Calculated properties

At the PBEsol level, Fe3Co2Al3 in R3m (at 9 GPa) shows a volume strain ε_V of -3.985 %.
At the PET-MAD-S 1.6 (machine-learned potential) level, La₂YO₂ in I4/mmm shows a mean atomic volume of 28.2 A^3/atom.
At the PET-OMat-S (machine-learned potential) level, Cd3ZnSTe3 in R3m shows a G_H of 15.54 GPa, a Hill-averaged Young's modulus of 41.21 GPa, a C11 of 63.72 GPa, a C12 of 28.47 GPa, a C13 of 24.74 GPa and a C33 of 72.58 GPa.
At the LDA level, carbon diselenide in P4₂/mnm (at 2 GPa, initial structure P41212) shows a mean atomic volume of 24.1 A^3/atom.
At the HSE06+D3 level, hafnium triselenide in P2₁/m (-0.75% axial strain in the [010] direction) shows a computed min. direct gap of 1.297 eV, a strain energy per atom of 0.593 meV atom⁻¹ and an applied uniaxial stress (σ > 0 for tension) of -1.004 GPa.
According to r2SCAN, Ta5Mn3 in P4/mmm (+2.25% uniaxial strain along [001], other dimensions held) has a N(E) within ~0.2 eV of E_F of 0.318 states/eV per atom and an applied uniaxial stress (σ > 0 for tension) of 8.415 GPa.
At the LDA level, Ni3Pt4Cu in P4/mmm (+1% uniaxial strain along [001]) shows a mean atomic volume of 12.6 A^3/atom.
At the r2SCAN level, SrCaAu₂Ga₂ in P3̄m1 (-1% axial strain in the [0001] direction) shows a mean atomic volume of 23.1 A^3/atom.
According to MACE-MPA-0 (machine-learned potential), Pb₂SnTi₃O₉ in P4/mmm has a lowest optical phonon frequency at Γ (imaginary shown as negative) of -181.4 cm⁻¹.
According to GAM, Cs2CuAuCl6 in I4/mmm has a directional harmonic mean hole mass ⟨1/m_h*⟩⁻¹ of 0.523 m₀, a G_H of 6.54 GPa, a Hill-averaged Young's modulus of 17.04 GPa, a C11 of 23.49 GPa and a C12 of 11.89 GPa.
According to SevenNet-l3i5 (machine-learned potential), BaPt2Ge in P63/mmc (remark: without LO-TO splitting) has a maximum zone-center phonon frequency (no LO-TO splitting) of 183 cm⁻¹.
At the HSE06 level, Pt6Ga8Si in R-3 shows a computed energy band gap of 0.00 eV.
According to HSE06, ZnCdMnNbO₆ in P1 ((010)-layered antiferromagnetic order) has a computed energy band gap of 2.72 eV.
According to PBEsol, Zr₄NbCN₄ in R3m ((0001) in-plane biaxial strain of +3.6%, no out-of-plane cell relaxation) has a strain energy per atom of 55.41 meV atom⁻¹ and an average of the two in-plane principal stresses (tension taken as positive) of 19.64 GPa.
As measured, C (Fd-3m) has a volume of 5.67 Å³/atom (diffraction). At the GFN1-xTB (tight binding) level, ST12 carbon shows a mean atomic volume of 5.4 A^3/atom.
In the lab, unstrained ZnSiO3 (amorphous) shows a refractive index of 1.65 (at 589 nm). At the PBEsol level, ZnSiO3 in Ibam (+1% uniaxial strain along [001]) shows a mean high-frequency relative permittivity of 2.736, a zero-frequency electronic refractive index (directional average) of 1.654 and a lowest optical phonon frequency at Γ (imaginary shown as negative) of 10.46 cm⁻¹.
According to PBEsol, Hf3GeO in Cmcm (+2.4% uniaxial strain along [100]) has a N(E) within ~0.2 eV of E_F of 0.366 states/eV per atom, a strain energy per atom of 4.685 meV atom⁻¹ and an applied uniaxial stress (σ > 0 for tension) of 3.695 GPa.
At the HSE06 level, Ti2ZrSe5Te in P3m1 shows a N(E) within ~0.2 eV of E_F of 0.140 states/eV per atom.
According to PBEsol+D3, Al2SeS in R3m has a mean atomic volume of 22.7 A^3/atom.
At the HSE06 level, BaSrHfS4 in Cmmm shows a mean atomic volume of 26.7 A^3/atom.
According to HSE06+D3, In₅Ga₃Se₇S in P3m1 (biaxially strained by +0.8% in the (0001) plane) has a mean atomic volume of 28.1 A^3/atom.
At the r2SCAN level, PbPdPt₂O₆ in Cmmm shows a G_H of 57.19 GPa, a Hill-averaged Young's modulus of 156.3 GPa, a ν_H of 0.366, a longitudinal acoustic velocity (polycrystalline average) of 5.058 km/s, a transverse wave speed c_T in a polycrystalline solid of 2.324 km/s and a Debye temperature from elastic wave velocities of 335.6 K.
At the MVS level, TiVMn₄ in P3̄m1 (lattice fixed to that of TiNbMn₄) shows a computed energy band gap of 0.00 eV.
According to PBEsol, Mg₂SnCdSe₄ in C2/m (biaxially strained by -0.75% in the (010) plane) has a mean atomic volume of 22.2 A^3/atom.